## K2LiSb (space group Cmcm, #63)
PET-MAD-S 1.6 (machine-learned potential) results
lowest zone-center optical phonon frequency (negative if imaginary): 53.55 cm^-1

## Zr3TaNb8 (space group R3m), +1% biaxial strain in the (10-10) plane, other dimensions held
r²SCAN results
N(E) within ~0.4 eV of EF: 1.509 states/eV per atom
strain energy: 4.011 meV/atom
mean biaxial stress (tension positive): 3.077 GPa

## GaB2As3 (space group P63mc, #186), -0.5% biaxial strain in the (0001) plane
r²SCAN results
cell parameter a: 3.547 Å
cell length c: 18.03 Å
density: 5.345 g/cc
average nearest-neighbor distance: 2.137 Å
shortest As nearest-neighbour distance: 2.077 Å
maximum first-shell As–neighbour separation r_max: 2.428 Å

## Pd4ZnAg2 (space group Immm, #71)
r²SCAN results
N(E) within ~0.2 eV of EF: 0.502 states/eV per atom

## Ta2TiMo9 (space group Immm, #71)
GGA-PBEsol results
bulk modulus: 255 GPa

## NaLaTi2O6 (space group P4/mmm, #123), at 7.5 GPa
GGA-PBEsol results
V/N: 11 Å³/atom

## In4N2PAs (space group Pmm2)
GGA-PBEsol results
V/N: 21 Å³/atom

## V2RhPt (space group Cmmm, #65)
TM results
N(E) within ~0.2 eV of EF: 0.881 states/eV per atom
mean magnitude of the group velocity on the Fermi surface: 4.106 10⁵ m/s

## BSe (space group R-3m)
HSE results
remark: doubtful: it includes the strain energy of another functional's geometry
ΔHf: -0.2 eV atom⁻¹

## ScZr2NbC4 (space group Cmmm, #65)
GGA-PBEsol results
computed electronic band gap: 0.0 eV

## ZnTe (space group P63/mmc, #194), started as Cmcm
r²SCAN results
remark: doubtful: it relaxed to a cell whose proportions differ from the given one's by over 8%
V/N: 30 Å³/atom
experiment: ZnTe (F-43m): volume 28.22 Å³/atom (diffraction)

## PtNi2In4 (space group R-3m, #166), +3% uniaxial strain along [0001], other dimensions held
r²SCAN results
N(E) within ~0.2 eV of EF: 0.524 states/eV per atom
strain energy: 5.997 meV/atom
uniaxial tensile stress (negative in compression): 3.254 GPa

## Ba6Ni5O15 (space group R32, #155)
GGA-PBEsol results
ΔHf: -1.9 eV atom⁻¹

## GaSBr (space group Amm2, #38)
r²SCAN+D3(BJ) results
V/N: 28 Å³/atom

## TiW2Ge2 (space group P4/mbm, #127)
GGA-PBEsol results
V/N: 15 Å³/atom

## VReFe4 (space group F-43m), +2% biaxial strain in the (001) plane, other dimensions held
GGA-PBEsol results
strain energy: 17.31 meV/atom
mean biaxial stress (tension positive): 10.94 GPa